formula, symmetry, case, method, remark, volume per atom [Å^3/atom], measured
wolframite TaInO4, -, +0.5% uniaxial strain along [010], r2SCAN meta-GGA, -, 12.1, unstrained TaInO4 (P2/c): volume 11.98 Å³/atom (diffraction)
tetragonal Pt2NiAl, No. 123, -, DFT (PBEsol), -, 13.4, -
LuNiCuZn, R3m, -, HSE06 hybrid DFT, -, 16.5, -
tetragonal GaAsO4, No. 82, -, DFT (PBEsol), -, 16.2, "GaAsO4 (P3121): volume 13.61 Å³/atom (173 K, diffraction)"
tetragonal In3KAs2Te2, No. 115, -, r2SCAN meta-GGA, -, 35.5, -
tetragonal GaAu2BaGe, No. 119, -, r2SCAN meta-GGA, -, 23.2, -
cubic SnTi3, No. 221, -0.5% uniaxial strain along [111], r2SCAN meta-GGA, -, 17.9, -
LiN3, R-3m, -, DFT-LDA, -, 10.2, -
monoclinic ZnAg2SiSe2S2, No. 5, -, rev-vdW-DF2, -, 22.7, -
tetragonal Sr4Sb2O, No. 107, -, r2SCAN meta-GGA, -, 30.7, -
monoclinic AuRbO2, No. 12, -, HSE06 hybrid DFT, -, 18.8, AuRbO2 (Cmcm): volume 20.89 Å³/atom (diffraction)
monoclinic SnInCu10, No. 12, -, DFT (PBEsol), doubtful: it relaxed to a cell whose proportions differ from the given one's by over 8%, 12.9, -